We ran optB88-vdW on sulvanite Cu3NbSe4 (P-43m) and found that its average volume per atom is 23 A^3/atom.

Experimentally, EuMg2Sb2 (P-3m1) has a volume of 29.49 Å³/atom (diffraction). We ran BLYP on trigonal EuMg2Sb2 (P-3m1) and found that its average volume per atom is 31 A^3/atom.

In experiments on CaF2 (Fm-3m), the highest zone-centre phonon is 323 cm⁻¹ (fluorite, single crystal, 300 K, Raman spectroscopy). We ran SCAN on fluorite CaF2 (remark: without LO-TO splitting) and found that its highest-frequency Γ mode without LO–TO splitting is 333 cm^-1.

Experiment gives Cr2O3 (R-3c) a refractive index of 2.5 (at 589.3 nm, 293 K). We ran HSE06 on Cr2O3 (R-3c) (remark: of the electrons alone, at long wavelengths) and found that its optical refractive index is 2.29 and its birefringence is 0.0408.

When orthorhombic Pb2(VO)3(SeO3)5 (Pnma) is calculated with HSE06, the E_f is -1.4 eV per atom.

We ran PBE+U on monoclinic NaV2O4 (C2/c) and found that its v_L is 5.33 km s⁻¹, its transverse sound speed c_T is 2.80 km s⁻¹ and its Debye temperature is 344 K.

When Fe3Ga (Fm-3m) is measured, a = 5.812 Å. When D03 Fe3Ga (Fm-3m) is calculated with PBE0, the lattice constant a is 5.911 Å.

We ran revPBE on mixed-valence perovskite CsAuBr3 and found that its E_f is -0.9 eV per atom.